CsCl-type IrZr / BLYP / m_spin(Ir) 0.00 μB
KIn(TeO3)2 (Pnma) / DFT (LDA) / lattice constant a 12.840 angstrom / lattice parameter b 5.841 angstrom / lattice constant c 7.834 angstrom [lab value: a = 13.304, b = 5.834, c = 8.251 Å (298 K, diffraction, on the paper's own axes)]
cubic RbBH₄ (F4̄3m) / DFT (r2SCAN) / C33 34.2 GPa / C44 5.8 GPa / C66 5.8 GPa
monoclinic Ga₂S₃ / SCAN / lattice constant a 11.210 angstrom / lattice parameter b 6.450 angstrom / lattice constant c 7.051 angstrom / β 121.10 degrees [lab value: a = 11.117, b = 6.404, c = 7.03 Å (powder, X-ray diffraction, on the paper's own axes)]
CrBr₃ (R3̄) / rVV10 / volume per atom 27 Å³ per atom [lab value: volume = 25.74 Å³/atom (diffraction)]
Nb₂K₃AsSe₁₁ (Cc) / MS2 / volume per atom 29 Å³ per atom [lab value: volume = 27.76 Å³/atom (diffraction)]
Bi₃TeO₉B (P6₃) / BEEF-vdW / lattice constant a 8.994 angstrom / lattice constant c 5.904 angstrom [lab value: a = 8.751, c = 5.898 Å (293 K, diffraction)]
V₄KO₁₀ (Cmcm) / DFT (r2SCAN) / formation enthalpy -2.6 eV atom⁻¹
spinel ZnGa2O4 (Fd-3m) / r2SCAN+D3 / static dielectric constant 10 [lab value: static permittivity = 11.3 (single crystal, capacitance)]
TlHgCl3 (Pnma) / DFT (r2SCAN) / volume per atom 28 Å³ per atom
Heusler SnTiCo₂ (Fm3̄m) / HSEsol / net magnetic moment μ 0.5 Bohr magnetons per atom [lab value: saturation moment per atom = 0.482 μB (L2_1)]
γ-CuCl, geometry: r2SCAN / HSE06 with spin-orbit coupling / calculated VBM–CBM gap 2.4 eV [lab value: band gap = 3.31 eV]
Gd₂O₃ (Ia3̄) / B3LYP / volume per atom 16 Å³ per atom [lab value: volume = 15.70 Å³/atom (diffraction)]
Mo₂BC (Cmcm) / BEEF-vdW / isotropic shear modulus 186 GPa / isotropic Young's modulus 466 GPa / isotropic Poisson's ratio 0.252 / C11 520 GPa / C12 201 GPa / C13 211 GPa [lab value: Young's modulus = 460 GPa (orthorhombic)]
alpha-Al₂O₃ (R3̄c) / DFT (r2SCAN) / compression modulus 256 GPa [lab value: bulk modulus = 254 GPa (corundum, adiabatic)]
Ti2GaN (P63/mmc) / r2SCANh / C33 314 GPa / C44 133 GPa / C66 130 GPa
chalcopyrite ZnGeP₂, geometry: r2SCAN / PBE0 / calculated VBM–CBM gap 2.5 eV [lab value: band gap = 2.2 eV]
CdCl₂ (R3̄m), structure relaxed with r2SCAN+rVV10 / r2SCAN+rVV10 with independent particles and HSE06's gap, where absorption reaches 1 per μm (remark: by direct transitions alone, 0.25 eV above the indirect gap) / calculated optical band gap energy 5.17 eV [lab value: band gap = 6.4 eV (single crystal, near-normal-incidence reflectance)]
TiBa₂Ge₂O₈ (Cmm2) / HSE06+D3 (remark: of the electrons alone, at long wavelengths) / optical index n 1.77 / Δn 0.0171
tetragonal InTlSe₂ (I4/mcm), structure relaxed with r2SCAN+rVV10 / PBE0 / calculated E_g (direct) 1.71 eV [lab value: smallest direct gap = 1.36 eV (TlSe type, single crystal, forbidden direct transition, extrapolated to zero pressure, optical absorption)]
Hf₃Ge₂ (P4/mbm) / hybrid DFT (HSE06) / volume per atom 19 Å³ per atom
cubic TiSrO₃ / rVV10 / volume per atom 12 Å³ per atom [lab value: volume = 11.85 Å³/atom (diffraction)]
wolframite-type MgWO4 (P2/c) / PBE0 / highest Γ-point phonon frequency including LO-TO splitting 947 cm⁻¹
B1 NaBr / r2SCAN+D4 / zone-centre transverse optical phonon frequency 143 cm⁻¹ [lab value: zone-centre TO phonon = 135 cm⁻¹ (far-infrared spectroscopy)]